## rhombohedral Zr₂WSiO₈ (#160)
DFT-r2SCAN results
V/N: 26 A^3/atom

## orthorhombic AgCu₂Al₃ (#42)
DFT-PBEsol results
calculated energy gap: 0.0 eV

## trigonal Sn₄C₉Si₃ (#156), at 2 GPa
rVV10 results
calculated energy gap: 0.0 eV

## tetragonal LaRu₂P₂ (#139), +2.4% biaxial strain in the (110) plane
BLYP results
D(E) averaged from about 0.2 eV below to about 0.2 eV above EF: 0.665 states/eV per atom
E_strain: 14.72 meV atom⁻¹
average in-plane stress (tensile positive): 4.896 GPa

## 2H-WSe₂ (#194)
DFT (LDA) results
hole effective mass mh* harmonically averaged over directions: 0.809 mₑ
lab value: WSe2 (2H (Bernal-stacked) bilayer, P63/mmc): hole mass = 0.38 m_e (few layers, 2 layers, scanning SET compressibility)

## SrHfS₆, two-dimensional crystal
DFT-PBE results
mean distance to the closest neighbouring atom: 2.642 Å
thickness between the outermost atoms: 8.489 Å
lattice constant a: 3.660 Å
average S-site bond length (first coordination sphere): 2.840 Å

## 1T-TiSe₂, +1.6% biaxial strain in the (0001) plane, other dimensions held
rev-vdW-DF2 results
mean distance to the closest neighbouring atom: 2.568 Å
shortest Se–neighbor distance in the first coordination shell: 2.568 Å
d_max from Se to its first coordination shell: 2.568 Å

## trigonal HfTiVN₃ (#156), -0.8% biaxial strain in the (11-20) plane
DFT-PBE results
remark: doubtful
strain perpendicular to the (112̄0) plane: 0.587 %

## trigonal GeSi₅C₅Sn (#156), -0.5% biaxial strain in the (0001) plane
GFN1-xTB (tight binding) results
D(E) averaged from about 0.4 eV below to about 0.4 eV above EF: 0.080 states/eV per atom
E_strain: 0.822 meV atom⁻¹
average in-plane stress (tensile positive): -1.850 GPa

## rhombohedral NaNbO₃ (#160), +1.6% biaxial strain in the (0001) plane
DFT-PBE results
calculated smallest direct gap: 3.510 eV
lab value: unstrained NaNbO3 (Pbcm): smallest direct gap = 4.45 eV (295 K, spectroscopic ellipsometry)

## orthorhombic InSe (#58), started as P21/c
DFT-PBEsol results
V/N: 25 A^3/atom

## orthorhombic TiNiAl₂ (#26), +2% biaxial strain in the (100) plane
DFT-PBEsol results
D(E) averaged from about 0.2 eV below to about 0.2 eV above EF: 0.802 states/eV per atom
E_strain: 6.715 meV atom⁻¹
average in-plane stress (tensile positive): 4.124 GPa

## tetragonal Bi₃TiAl₂O₉ (#123)
vdW-DF-C09 results
remark: doubtful
D(E) averaged from about 0.4 eV below to about 0.4 eV above EF: 0.184 states/eV per atom

## monoclinic ScTaO₄ (#4), +3% biaxial strain in the (100) plane
SevenNet-0 (machine-learned potential) results
E_strain: 21.21 meV atom⁻¹
average in-plane stress (tensile positive): 9.548 GPa

## orthorhombic TaW₂O₈ (#38), +1.6% uniaxial strain along [010]
DFT-PBEsol results
average Poisson strain: -0.292 %

## monoclinic RuNiSi₂ (#4), -3% uniaxial strain along [001]
DFT-PBEsol results
d_max from Ru to its first coordination shell: 2.906 Å
average Poisson strain: 1.010 %

## CuAu-ordered GaAs₀.₅Sb₀.₅ (#115)
DFT-PBE results
lattice constant a: 4.243 Å
c-axis length: 5.983 Å
theoretical density: 5.182 g/cc
mean distance to the closest neighbouring atom: 2.569 Å

## trigonal BaCd₂CTe (#156)
PET-MAD-S 1.6 (machine-learned potential) results
enthalpy of formation: -0.1 eV per atom

## RuGe (F-43m)
DFT-r2SCAN results
V/N: 20 A^3/atom

## trigonal Ta₃Nb₃Ru₂C₄ (#164), +2% uniaxial strain along [1-100]
DFT-PBE results
V/N: 13 A^3/atom

## rhombohedral TiBiAl₂O₆ (#146)
HSEsol results
net magnetic moment μ: 0.1 μB per atom

## NaCl-type CdSe
AM05 results
calculated energy gap: 0.0 eV
lab value: CdSe (phase not stated): band gap = 1.74 eV (direct, approximate)

## orthorhombic InNbO₄ (#65), +2% biaxial strain in the (001) plane
DFT-PBEsol results
average electron effective mass: 0.55 mₑ

## In2CO (P4/mmm), +2% biaxial strain in the (001) plane
DFT-PBEsol results
D(E) averaged from about 0.2 eV below to about 0.2 eV above EF: 0.163 states/eV per atom
mean carrier speed at the Fermi energy: 7.492 10⁵ m/s